Computed values

| formula | space group | system | theory | remark | result | expt. |
|---|---|---|---|---|---|---|
| HfAu5Al4 | P4/mmm | - | DFT (r2SCAN) | - | density of states within about 0.2 eV of the Fermi energy 0.377 states/eV per atom | - |
| cubic diamond (C) | - | - | DFT (r2SCAN) | - | average lattice thermal conductivity at 300 K 2332 W/(m·K); average lattice thermal conductivity of the isotopically pure crystal at 300 K 3325 W/(m·K) | thermal conductivity = 19.5 W/(cm K) (diamond, polycrystal, 298 K, CVD, 0.5 mm thick, 30 um grains, steady-state heat flow) |
| K2TiRuC6 | Fm-3m | on the lattice of K2TiRuO6 | BLYP | - | density of states within about 0.2 eV of the Fermi energy 0.463 states/eV per atom | - |
| CsAuMgTe2 | Cmme | -1.5% biaxial strain in the (010) plane | hybrid DFT (HSE06) | - | calculated bandgap energy 2.9 eV | - |
| InGa3Al2P6 | No. 156 | - | DFT (PBEsol) | - | ΔH_f -0.4 eV/atom | - |
| ZrSnSeTe3 | No. 156 | - | r2SCAN+SOC | - | density of states within about 0.2 eV of the Fermi energy 0.510 states/eV per atom | - |
| Ta8Pd | I4/mmm | - | EAM (force field) | - | lowest q = 0 optical phonon frequency ν_opt (minus sign if imaginary) 63.63 cm^-1 | - |
| Rb2CN2 | No. 12 | - | DFT (r2SCAN) | - | V/N 21 Å³ per atom | - |
| W2AlC | P63/mmc | - | DFT (r2SCAN) | without LO-TO splitting | top zone-centre optical mode 691 cm^-1 | - |
| hcp Co | No. 194 | +1.5% shear deformation between [1-100] and [0001] | DFT (r2SCAN) | without LO-TO splitting | top zone-centre optical mode 120 cm^-1 | - |
| KCuSe | No. 194 | - | DFT (PBEsol) | - | lowest q = 0 optical phonon frequency ν_opt (minus sign if imaginary) 46.33 cm^-1; average lattice thermal conductivity at 300 K 3.290 W/(m·K); phonon thermal conductivity perpendicular to the c-axis at 300 K 4.241 W/(m·K); c-axis lattice thermal conductivity at 300 K 1.387 W/(m·K); average lattice thermal conductivity of the isotopically pure crystal at 300 K 3.349 W/(m·K) | - |
| CaMnSn | No. 129 | at the lattice parameters of CaRhSn | v2-sregTM | - | net magnetic moment μ 1.3 μ_B/atom | - |
| K2CdF6 | No. 225 | - | hybrid DFT (HSE06) | - | V/N 17 Å³ per atom | - |
| CsCdTlF4 | I4mm | on the lattice of CsMgTlF4 | evGW0@r2SCAN | - | calculated bandgap energy 6.0 eV | - |
| TaAl5 | No. 38 | - | SOGGA11 | - | density of states within about 0.2 eV of the Fermi energy 0.380 states/eV per atom; free-carrier plasma energy averaged over all directions 5.261 eV; directionally averaged resistivity–mean free path product 13.52 10⁻¹⁶ Ω m² | - |
| ZrTiS4 | No. 164 | (0001) biaxial strain, ε = -0.75% | PET-OMAD-S+D3(BJ) (machine-learned potential) | - | V/N 18 Å³ per atom | - |
| Ga2Se5 | No. 87 | - | AM05 | - | ΔH_f -0.4 eV/atom | - |
| 8H-ZnS | No. 186 | (11-20) biaxial strain, ε = +0.8% | DFT (PBEsol) | - | V/N 19 Å³ per atom | unstrained ZnS (8-layer polytype, P63mc): volume = 19.71 Å³/atom (diffraction) |
| Nb3WS8 | No. 12 | - | rVV10 | - | V/N 19 Å³ per atom | - |
| LiTaOsGe | No. 216 | - | DFT (r2SCAN) | - | average lattice thermal conductivity at 300 K 27.40 W/(m·K); average lattice thermal conductivity of the isotopically pure crystal at 300 K 29.16 W/(m·K) | - |
| KRbI2BrCl | No. 1 | - | DFT (r2SCAN) | - | max. Γ phonon freq. (computed cell) 185.1 cm^-1; mixing enthalpy with respect to Cm Rb2I2BrCl and Cm K2I2BrCl 3.313 meV atom⁻¹ | - |
| InSiS3 | No. 162 | (0001) biaxial strain, ε = -1% | vdW-DF3-opt2 | - | total energy per atom referenced to zero strain 2.206 meV atom⁻¹; mean in-plane stress σ_∥ (positive = tensile) -1.549 GPa | - |
| BaPbLu4O8 | No. 38 | (001) biaxial strain, ε = +1.5% | MS0 | - | calculated bandgap energy 3.2 eV | - |
| SiC | No. 136 | (001) biaxial strain, ε = -1.6% | GFN1-xTB (tight binding) | - | total energy per atom referenced to zero strain 7.349 meV atom⁻¹; mean in-plane stress σ_∥ (positive = tensile) -6.261 GPa | - |
| Be2SSe | No. 122 | - | DFT (r2SCAN) | - | cell length a 5.020 angstrom; c-axis length 10.03 angstrom; theoretical density 3.391 g/cm³; mean nearest-neighbour (NN) spacing 2.148 angstrom; shortest bond length from Be to its first coordination sphere 2.122 angstrom; longest Be bond length in the first coordination shell 2.227 angstrom | - |
| I8BrCl3 | No. 1 | (100) biaxial strain, ε = -0.75% | rVV10 | - | total energy per atom referenced to zero strain 0.263 meV atom⁻¹; mean in-plane stress σ_∥ (positive = tensile) -0.146 GPa | - |
| VNbMoP3 | No. 146 | (0001) in-plane biaxial strain of +1.6%, no out-of-plane cell relaxation | DFT (r2SCAN) | - | mean nearest-neighbour (NN) spacing 2.467 angstrom; shortest bond length from Nb to its first coordination sphere 2.494 angstrom; longest Nb bond length in the first coordination shell 2.516 angstrom | - |
| NiGa | Cmcm | - | MACE-MPA-0 (machine-learned potential) | - | V/N 13 Å³ per atom | NiGa (Pm-3m): volume = 12.09 Å³/atom (diffraction) |
| CeCoGe3 | No. 107 | - | PET-OMat-S (machine-learned potential) | - | V/N 18 Å³ per atom | volume = 18.34 Å³/atom (diffraction) |
| NiAl3 | C2/m | -1% uniaxial strain along [100] | PET-OMAD-S (machine-learned potential) | without LO-TO splitting | top zone-centre optical mode 399 cm^-1 | - |
| CdTlSbTe | No. 160 | - | WC | - | density of states within about 0.2 eV of the Fermi energy 0.053 states/eV per atom | - |
| SrCu2GeSi | No. 107 | - | DFT (PBEsol) | - | calculated bandgap energy 0.0 eV | - |